DFT results

hafnon (hafnium orthosilicate) by WC -> average volume per atom 10.7 Å3/atom [expt.: volume 10.73 Å³/atom (diffraction)]